First-principles data

compound  symmetry  case  method  remark  result  measured
cubic Mn$_{3}$Ga  No. 225  -  PET-OMat-S (machine-learned potential)  not the ground state  longitudinal wave speed c$_{L}$ in a polycrystal 5.345 km/s; transverse elastic wave velocity in the polycrystal 2.754 km/s; elastic-constant Debye temperature T$_{D}$ 400.5 K  -
coesite (silica)  -  ε$_{biax}$ = -3% in the (001) plane  MACE-MPA-0 (machine-learned potential)  -  V/N 11 Å^3/atom  unstrained SiO2 (C2/c): volume = 11.45 Å³/atom (diffraction)
Sr2TiSnO6  P4/mmm  +2.25% shear strain between [110] and [001]  PBE  -  ⟨d$_{NN}$⟩ 2.150 angstrom; shortest Sn nearest-neighbour distance 2.021 angstrom; longest Sn–X distance (X = first-shell neighbor) 2.063 angstrom  -
ordered AlAs$_{0.5}$P$_{0.5}$  No. 156  -  PBEsol  -  formation energy -0.5 eV/atom  -
CaSnZr$_{2}$O$_{6}$  No. 123  -  PBEsol  -  formation energy -2.8 eV/atom  -
AuGa$_{3}$  No. 223  at 2.5 GPa  PBEsol  -  calculated VBM–CBM gap 0.0 eV  -
ordered In$_{0.5}$Ga$_{0.5}$As$_{0.5}$Sb$_{0.5}$  No. 156  -  RPBE  -  density of states N(E) averaged over approximately E$_{F}$ ± 0.2 eV 0.086 states/eV per atom  -
Sb2S3  C2/m  -  PBE+D3(BJ)  -  calculated VBM–CBM gap 0.8 eV  Sb2S3 (stibnite, Pnma): band gap = 1.72 eV
LiInSn$_{2}$O$_{6}$  No. 25  -  PBEsol  -  electron effective mass 0.22 mₑ  -
β-silicon nitride  -  at 15 GPa  PBEsol  without LO-TO splitting  highest phonon wavenumber at q = 0 (without LO–TO splitting) 1110 cm^-1  Si3N4 (beta, P63/m) at ambient pressure: highest zone-centre phonon = 1045 cm⁻¹ (ceramic, 300 K, micro-Raman)
ordered AlAs$_{0.5}$Sb$_{0.5}$  No. 156  -  PBE  without LO-TO splitting  highest phonon wavenumber at q = 0 (without LO–TO splitting) 344 cm^-1  -
Ta$_{2}$PtNiSi$_{2}$  No. 11  -  PBEsol  -  average distance from the Ta site to its first coordination shell 2.846 angstrom  -
Ga$_{3}$N$_{2}$As  No. 44  -  PBEsol  -  V/N 14 Å^3/atom  -
BaSr$_{2}$TiCrO$_{8}$  No. 160  -  PBEsol  -  V/N 15 Å^3/atom  -
cubic rubidium lead iodide  -  -  AM05  -  V/N 51 Å^3/atom  -
HfSiC$_{2}$  No. 186  -  PBEsol  -  calculated VBM–CBM gap 1.0 eV  -
CoPt$_{2}$Cu$_{2}$  No. 160  under uniaxial strain of +3% in the [11$\bar{2}$0] direction  WC  -  density of states N(E) averaged over approximately E$_{F}$ ± 0.2 eV 0.809 states/eV per atom; spin polarization ratio near the Fermi energy -54.99 %; maximum spin magnetic moment on a single atom 1.780 μ_B  -
AlB2-type YB2  P6/mmm  -  PBEsol  -  density 5.174 g/cm³; ⟨d$_{NN}$⟩ 2.156 angstrom; lattice parameter a 3.274 angstrom; c-axis lattice parameter 3.822 angstrom; average of the 3 shortest interatomic distances from the B site 1.890 angstrom  density = 5.05 g/cm³ (AlB2 type, calculated from lattice parameters), a = 3.3 Å (AlB2 type)
MoGa$_{4}$  No. 71  -  PBEsol  -  V/N 17 Å^3/atom  -
ordered Ta$_{0.5}$Nb$_{0.5}$C  No. 187  at 5 GPa  PBE  without LO-TO splitting  highest phonon wavenumber at q = 0 (without LO–TO splitting) 694 cm^-1  -
ordered Ba$_{0.5}$Ca$_{0.5}$WO$_{4}$  No. 82  ε$_{biax}$ = -0.5% in the (001) plane  HSE06@PBE  -  calculated minimum direct band gap 6.139 eV  -
In$_{2}$AlSb$_{3}$  No. 156  under uniaxial strain of +2% in the [11$\bar{2}$0] direction  GW (G₀W₀@PBE)  doubtful: the step to a band edge, which was taken from another method's bands, may not hold here  calculated minimum direct band gap 0.879 eV  -
BaFeO3  Pm-3m  spins ferromagnetic  HSE06  -  total magnetic moment per atom 0.8 μ_B/atom  BaFeO3 (cubic perovskite, Pm-3m): saturation moment per atom = 0.7 μB (powder, in a saturating field, magnetisation)
HfMoCN  P3m1  -2% biaxial strain in the (0001) plane  PET-OMat-S (machine-learned potential)  -  E$_{strained}$ − E$_{unstrained}$ 19.22 meV per atom; avg. in-plane stress (+ = tension) -13.96 GPa  -
ZrSnS$_{3}$Se  No. 156  lattice fixed to that of TiSnS$_{3}$Se  PBE  doubtful: the gap is so narrow that the bands may be crossed or inverted  calculated VBM–CBM gap 0.1 eV  -
Nb$_{3}$N$_{5}$  No. 63  -  revPBE  -  electron effective mass 0.39 mₑ  -
VNb$_{2}$TaO$_{8}$  No. 65  -  PBE  -  lattice parameter a 6.775 angstrom; b 6.844 angstrom; c-axis lattice parameter 6.026 angstrom; density 6.486 g/cm³; ⟨d$_{NN}$⟩ 2.006 angstrom  -
titanium aluminide (TiAl)  No. 187  ε$_{biax}$ = -0.8% in the (11$\bar{2}$0) plane  r2SCAN  -  lowest zone-center optical phonon frequency (negative if imaginary) 182.8 cm^-1  -
Al$_{3}$NPAs  No. 156  ε$_{biax}$ = +2% in the (0001) plane  PBE  -  E$_{strained}$ − E$_{unstrained}$ 7.686 meV per atom; avg. in-plane stress (+ = tension) 3.385 GPa  -
Cd$_{3}$Hg$_{3}$S$_{4}$Se$_{2}$  No. 8  under uniaxial strain of -1.6% in the [100] direction  Stillinger-Weber (force field)  -  E$_{strained}$ − E$_{unstrained}$ 1.655 meV per atom; σ$_{uniaxial}$ (tensile > 0) -1.269 GPa  -
PbCdSe$_{2}$  No. 166  -  PET-OMAD-S (machine-learned potential)  -  C$_{44}$ 28.61 GPa; ν$_{VRH}$ 0.317; longitudinal wave speed c$_{L}$ in a polycrystal 3.357 km/s; transverse elastic wave velocity in the polycrystal 1.738 km/s; elastic-constant Debye temperature T$_{D}$ 197.6 K  -
Ga$_{3}$Al$_{3}$NP$_{5}$  No. 8  under uniaxial strain of +1% in the [010] direction  PBE0@PBE  -  calculated minimum direct band gap 1.385 eV  -